DFT results

## CrTiC2 (space group No. 123)
DFT (PBEsol) results
remark: doubtful
B_0: 303 GPa

## InPbNH2 (space group No. 187)
DFT (PBE) results
remark: doubtful: it includes the strain energy of another functional's geometry
formation energy per atom: 0.5 eV/atom

## karrooite (magnesium dititanate) (space group No. 63)
DFT (PBEsol) results
mean atomic volume: 11 Å^3/atom
lab value: volume = 11.37 Å³/atom (diffraction)

## Ta2Ni4O9 (space group No. 165)
PBE+U results
mean atomic volume: 11 Å^3/atom

## AlGa2LuO6 (space group No. 146)
MACE-MPA-0 (machine-learned potential) results
lowest zone-center optical phonon frequency (negative if imaginary): 137.8 cm⁻¹

## SnSSe, sheet
DFT (PBE) results
remark: doubtful
conduction band minimum below the vacuum level: 5.8 eV

## zinc-blende cadmium selenide
LAK results
B_0: 40 GPa
lab value: CdSe (wurtzite, P63mc): bulk modulus = 53 GPa

## rock-salt silver bromide (space group No. 225)
DFT-LDA results
second-order elastic constant C44: 7.29 GPa
isotropic Poisson ratio (VRH): 0.409
v_L (polycrystal): 3.351 km/s
shear sound speed (polycrystalline): 1.315 km/s
elastic Debye temperature θ_D: 158.8 K
lab value: C44 = 7.2 GPa (rock-salt, single crystal, 300 K), Poisson's ratio = 0.397 (NaCl type, polycrystal, Voigt average from single-crystal elastic constants), longitudinal speed of sound = 2.9 km/s, Debye temperature = 140 K (calorimetric, fit at T near theta/2)

## AlGaN2 (space group No. 31)
HSE06 hybrid DFT results
calculated E_g (direct): 4.415 eV

## Cu2FeSnS4 (space group Fmm2)
DFT-LDA results
lattice constant a: 7.512 angstrom
lattice parameter b: 7.537 angstrom
lattice parameter c: 10.40 angstrom
crystal density: 4.851 g/cm³
nearest-neighbor distance averaged over all atoms: 2.244 angstrom
shortest Cu nearest-neighbour distance: 2.241 angstrom
lab value: Cu2FeSnS4 (stannite, I-42m): density = 4.4 g/cm³

## Hf3Si3N8 (space group No. 174)
HSE06 hybrid DFT results
calculated band gap E_g: 3.4 eV

## Li2Co3B (space group P4332)
DFT (PBE) results
net spin moment: 0.5 Bohr magnetons per atom

## AlPdMg2 (space group No. 216)
PET-MAD-S 1.6 (machine-learned potential) results
B_0: 80 GPa

## In3Au2Pd (space group No. 160), at 8 GPa
r2SCAN meta-GGA results
lattice constant a: 4.437 angstrom
lattice parameter c: 21.71 angstrom
crystal density: 11.37 g/cm³
nearest-neighbor distance averaged over all atoms: 2.671 angstrom
shortest In nearest-neighbour distance: 2.640 angstrom
longest In–neighbour distance in the first coordination sphere: 3.282 angstrom

## Sc2H3P3O9 (space group No. 176), +0.75% biaxial strain in the (0001) plane
HSE06 hybrid DFT results
calculated E_g (direct): 6.682 eV

## Co2Fe5 (space group No. 12)
DFT (PBE) results
net spin moment: 2.3 Bohr magnetons per atom

## Cu2SSe (space group No. 156), -2% biaxial strain in the (100) plane
DFT (PBEsol) results
calculated band gap E_g: 0.0 eV

## SnZrS4, isolated sheet
RPBE results
remark: doubtful: it includes the strain energy of another functional's geometry
formation energy per atom: -0.8 eV/atom

## WSnLi2S6 (space group No. 146)
DFT (PBE) results
calculated E_g (direct): 0.632 eV

## LaOBiTe2 (space group No. 129)
r²SCAN+rVV10 results
direction-averaged hole mass m_h (harmonic mean): 0.691 m0
Hill-averaged shear modulus G_H: 18.96 GPa
VRH-averaged elastic modulus E: 50.96 GPa
second-order elastic constant C11: 111.0 GPa
second-order elastic constant C12: 50.27 GPa

## 4H-ZnS (space group P63mc), -0.8% biaxial strain in the (0001) plane
Stillinger-Weber (force field) results
lowest zone-center optical phonon frequency (negative if imaginary): 56.26 cm⁻¹

## Cd2SSe (space group No. 156), +1% uniaxial strain along [0001]
MACE-MPA-0+D3(BJ) (machine-learned potential) results
remark: without LO-TO splitting
highest phonon wavenumber at q = 0 (without LO–TO splitting): 253 cm⁻¹

## TiF2Cl2 (space group No. 65), +0.5% biaxial strain in the (010) plane
CHGNet 0.3.0+D3(BJ) (machine-learned potential) results
mean atomic volume: 23 Å^3/atom

## Mn2ScSb2 (space group No. 164)
PET-OMat-S (machine-learned potential) results
Hill-averaged shear modulus G_H: 15.28 GPa
VRH-averaged elastic modulus E: 40.32 GPa
second-order elastic constant C11: 69.92 GPa
second-order elastic constant C12: 24.80 GPa
second-order elastic constant C13: 21.23 GPa
second-order elastic constant C33: 61.26 GPa